Computed values

compound & symmetry & system & theory & remark & highest zone-center phonon [cm⁻¹] & measured \\
\hline
Li2ZnOSe & No. 123 & uniaxial [100] strain of +2.4%, laterally clamped & MACE-MPA-0 (machine-learned potential) & without LO-TO splitting & 500 & - \\
PbCdS2 & No. 166 & - & PET-MAD-S 1.6 (machine-learned potential) & without LO-TO splitting & 260 & - \\
TiSnSe4 & P3m1 & +2.25% uniaxial strain along [0001] & r2SCAN+rVV10 & without LO-TO splitting & 280 & - \\
NaAsF6 & No. 225 & - & DFT-PBEsol & without LO-TO splitting & 678 & - \\
cuprite-type Ag2O & - & - & DFT (r2SCAN) & without LO-TO splitting & 550 & highest zone-centre phonon 540 cm⁻¹ (powder, 300 K, far-infrared absorption) \\
cubic BN & - & - & DFT-PBE & without LO-TO splitting & 1026 & highest zone-centre phonon 1056 cm⁻¹ (zinc blende (cubic), Raman scattering) \\
LaYAl2O6 & No. 155 & - & DFT-PBE & without LO-TO splitting & 729 & - \\
ordered BaIn0.5Ga0.5O2F & No. 139 & - & CHGNet 0.3.0 (machine-learned potential) & without LO-TO splitting & 701 & - \\
ordered Al0.5Ga0.5P & No. 115 & uniaxial [110] strain of -2.25%, laterally clamped & DFT-PBEsol & without LO-TO splitting & 446 & - \\
3R-CuAlO2 & - & (0001) biaxial strain, ε = +1.2% & DFT-PBE & without LO-TO splitting & 723 & unstrained CuAlO2 (delafossite, R-3m): highest zone-centre phonon 767 cm⁻¹ (powder, Raman spectroscopy) \\
NaAg4P2 & No. 166 & - & SevenNet-0 (machine-learned potential) & without LO-TO splitting & 193 & - \\
ordered Mg0.2Cd0.8S0.6Se0.4 & No. 8 & - & SevenNet-0 (machine-learned potential) & without LO-TO splitting & 242 & - \\
CaCuGeSe3 & No. 174 & - & PET-OMat-S (machine-learned potential) & without LO-TO splitting & 243 & - \\
cubic KCdF3 & Pm-3m & - & BLYP & without LO-TO splitting & 410 & - \\
ZrVAl6 & P4/mmm & - & MACE-MPA-0 (machine-learned potential) & without LO-TO splitting & 344 & - \\
Zr2CN & No. 123 & uniaxial [001] strain of +3%, laterally clamped & DFT-PBE & without LO-TO splitting & 499 & - \\
tetragonal BiOBr & P4/nmm & +0.75% uniaxial strain along [100] & optB88-vdW & without LO-TO splitting & 429 & - \\
Heusler MnPd2Ge & - & - & DFT (r2SCAN) & without LO-TO splitting & 202 & - \\
BaLaBiH8 & No. 5 & - & MACE-MPA-0 (machine-learned potential) & without LO-TO splitting & 1187 & - \\
C & - & sheet, +1.6% biaxial strain in its plane & GFN1-xTB (tight binding) & without LO-TO splitting & 1405 & - \\
ZrCuSi2 & No. 129 & - & DFT (r2SCAN) & without LO-TO splitting & 359 & - \\
CdHg2Zn5Se8 & Pm & - & Stillinger-Weber (force field) & without LO-TO splitting & 325 & - \\
ordered Li3OCl0.5Br0.5 & No. 123 & - & MACE-MPA-0 (machine-learned potential) & without LO-TO splitting & 533 & - \\
willemite-II Si3N4 & I-43d & at 8 GPa & DFT-PBEsol & without LO-TO splitting & 955 & Si3N4 (beta, P63/m) at ambient pressure: highest zone-centre phonon 1045 cm⁻¹ (ceramic, 300 K, micro-Raman) \\